Cu2ZnTiS4 (space group I-42m) was studied in PBE0, where its theoretical bandgap equals 2.4 eV.

alpha-lithium nitride (biaxial ε_∥ = +2%, (0001) plane) was studied in MACE-MPA-0 (machine-learned potential), where its elastic strain energy equals 4.253 meV atom⁻¹ and its mean in-plane stress (negative in compression) equals 2.912 GPa.

Within PET-OMat-S (machine-learned potential), HfNbC2 (space group P4/mmm) (biaxial ε_∥ = +3%, (001) plane) is found to have an atomic volume of 13 Å³/atom.

Within r²SCAN+D3(BJ), magnesium sulphide (space group P6_3mc) is found to have a lowest Γ-point phonon frequency excluding acoustic modes (imaginary reported as negative) of 46.72 cm-1, a mean electronic dielectric constant ε_∞ of 3.766, a long-wavelength index of refraction (isotropic average) of 1.941 and a double refraction (n_e − n_o) of 0.007. When MgS (B1, Fm-3m) is measured, the refractive index is 2.271 (at 589 nm). When MgS (rock-salt, Fm-3m) is measured, the electronic permittivity is 5.11.

Within GGA-PBEsol, Ti2TaWN4 (space group P3m1) (biaxial ε_∥ = +3%, (0001) plane) is found to have an atomic volume of 10 Å³/atom.

Within GGA-PBEsol, a 2D slab of BiSbSeTe2 (uniaxial ε = -3% along the shortest lattice translation) is found to have a harmonic mean of the directional hole effective masses of 0.342 m_e, an elastic strain energy of 5.651 meV atom⁻¹ and a 2D uniaxial stress σ (positive in tension) of -1.996 N/m.

CsKNi2F6 (space group P4/mmm) was studied in PBE+U, where its E_f equals -2.6 eV atom⁻¹.

Lu2GaYO6 (space group P-6m2) was studied in MACE-MPA-0+D3(BJ) (machine-learned potential), where its E_f equals -3.3 eV atom⁻¹.

Within r²SCAN, K4Cl3Br (space group R-3m) is found to have a m_e* of 0.43 m_e.

MoSTe (space group R3m) was studied in PBE+D3(BJ), where its isotropic shear modulus μ (Hill approximation) equals 40.47 GPa, its Young's modulus E in the Hill approximation equals 99.02 GPa, its C11 equals 180.3 GPa, its C12 equals 42.21 GPa and its C13 equals 21.81 GPa.

Within r²SCAN, WGeSi (space group Cmcm) (biaxial ε_∥ = +1%, (010) plane) is found to have a cell length a of 4.673 Å, a unit-cell edge length b of 7.957 Å, a cell parameter along the c axis of 4.670 Å, a ρ of 10.88 g cm⁻³, a ⟨d_NN⟩ of 2.618 Å and a distance from tungsten to the closest atom in its first coordination shell of 2.645 Å.

Within PBE+D3(BJ), Pb2BrI3 (space group P3m1) is found to have a cell length a of 4.523 Å, a cell parameter along the c axis of 13.63 Å, a ρ of 6.016 g cm⁻³ and a ⟨d_NN⟩ of 3.178 Å.

SrHg2Si2 (space group I4/mmm) was studied in PBE+D3(BJ), where its theoretical bandgap equals 0.0 eV.

HfZrO4 (space group R-3m) was studied in LAK, where its theoretical lowest direct bandgap equals 4.362 eV.

wurtzite cadmium selenide was studied in PET-MAD-S 1.6+D3(BJ) (machine-learned potential), where its atomic volume equals 28 Å³/atom. When it is measured, the volume is 28.05 Å³/atom (diffraction).

Within GLLB-SC, cubic perovskite PTO (Pmmm initial structure) is found to have a theoretical bandgap of 3.0 eV.

AlB3P4 (space group Amm2) was studied in DFT-LDA (remark: doubtful: it includes the strain energy of another functional's geometry), where its E_f equals 0.2 eV atom⁻¹.

spinel ZnNi2O4 (biaxial ε_∥ = -2%, (111) plane) was studied in GGA-PBEsol, where its average DOS within approximately ±0.4 eV of the Fermi level equals 0.528 states/eV per atom, its degree of spin polarisation around E_F equals 79.05 %, its max. atomic spin moment m_s equals 0.802 Bohr magnetons, its elastic strain energy equals 7.651 meV atom⁻¹ and its mean in-plane stress (negative in compression) equals -6.104 GPa.

Within GGA-PBE, InGaN2 (space group P3m1) is found to have a cell length a of 3.398 Å, a cell parameter along the c axis of 11.12 Å, a ρ of 6.345 g cm⁻³, a ⟨d_NN⟩ of 2.034 Å, a distance from gallium to the closest atom in its first coordination shell of 1.948 Å and a longest Ga bond length in the first coordination shell of 2.051 Å.

Within GFN1-xTB (tight binding), Ge2Sn (space group P3m1) is found to have an atomic volume of 27 Å³/atom.

Within MACE-MPA-0 (machine-learned potential), Ni6SbS2 (space group I4mm) is found to have an E_f of -0.2 eV atom⁻¹.

Within GGA-PBEsol, TlNdTe2 (space group R-3m) (in the CsNdTe2 lattice) is found to have an average DOS within approximately ±0.2 eV of the Fermi level of 1.428 states/eV per atom, an avg. Fermi velocity v_F of 0.773 10⁵ m/s, a degree of spin polarisation around E_F of 97.89 % and a max. atomic spin moment m_s of 3.040 Bohr magnetons.

Within GGA-PBE, In3GaAs4 (space group Amm2) (pressure: 8 GPa) is found to have an atomic volume of 25 Å³/atom.

KSrLaWO6 (space group F-43m) was studied in GGA-PBE, where its E_f equals -2.6 eV atom⁻¹.